DFT results

Ba2ZrTiO6 (Fm-3m) by OFR2 (remark: doubtful: the cell and its end members may not have kept one structure) -> formation energy referenced to the R3m phases of BaTiO$_3$ and BaZrO$_3$ -2.134 meV/atom
Cr$_2$FeMo (Fm$\bar{3}$m) by LDA (remark: not the ground state) -> average DOS within approximately ±0.2 eV of the Fermi level 1.438 states/eV per atom, near-E$_F$ spin polarization 53.38 %, maximum local spin moment 1.707 μB
Al$_3$B$_2$P$_3$Sb$_2$ (R3m) by PBEsol -> volume per atom 19.5 Å3/atom
AlBiCdS (R3m) by r²SCAN -> bulk modulus B$_0$ 49 GPa
Pb$_6$S$_2$Se$_3$Te (P2/m) by r2SCAN+rVV10 -> E$_f$ -0.65 eV/atom
Rh2O3(II)-type gallia, (100)-plane biaxial strain: +1% by PBEsol (remark: without LO-TO splitting) -> highest-frequency Γ mode without LO–TO splitting 692 cm^-1; vs experimental value: Ga2O3 (C2/m): highest zone-centre phonon 767 cm⁻¹ (at room temperature, by Raman scattering, on a single crystal)
CuNiScY (F$\bar{4}$3m) by SevenNet-l3i5 (machine-learned potential) -> polycrystalline longitudinal sound velocity 4.612 km s⁻¹, transverse wave speed c$_T$ in a polycrystalline solid 1.941 km s⁻¹, Debye temperature from elastic wave velocities 248.2 K
Br$_4$InNaRb$_2$ (P2/m) by r²SCAN (remark: without LO-TO splitting) -> highest-frequency Γ mode without LO–TO splitting 124 cm^-1
CoGe$_4$Mn$_2$NiY$_2$ (C222) by MACE-MPA-0 (machine-learned potential) -> lowest optical-branch frequency at the BZ center (negative for an imaginary mode) 54.10 cm^-1
B2 RuZr (Pm-3m) by WC -> average DOS within approximately ±0.2 eV of the Fermi level 0.317 states/eV per atom, Fermi-surface average of v$_F$ 6.732 10⁵ m/s
PdAuAgIn (Pmmm) by PET-OMat-S (machine-learned potential) -> bulk modulus B$_0$ 111 GPa
In6Al2Sb5As3 (Cm) by HSE06 -> E$_f$ -0.29 eV/atom
ordered Mg$_{0.5}$Zn$_{0.5}$Y$_2$ScN (I4/mmm) by HSE06 -> theoretical bandgap energy 0.00 eV
GaIr$_2$Sc$_3$ (P4/mmm) by r²SCAN -> volume per atom 17.2 Å3/atom
MgRuSi2O6 (C2/m) by r²SCAN -> reciprocal of the direction-averaged inverse hole effective mass 2.394 m₀, arithmetic mean of the Voigt and Reuss shear moduli 43.39 GPa, VRH-averaged elastic modulus E 116.2 GPa, Poisson's ratio (Voigt–Reuss–Hill average) 0.339, polycrystalline longitudinal sound velocity 6.411 km s⁻¹
Ga2Se3 (Pnma) by r2SCAN+rVV10 -> mass per unit volume 4.835 g cm⁻³, average nearest-neighbor distance ⟨d$_{NN}$⟩ 2.397 Å, unit-cell edge length a 13.69 Å, length of lattice vector b 3.688 Å, c lattice constant 10.24 Å, mean radius of the first coordination shell around the gallium site 2.494 Å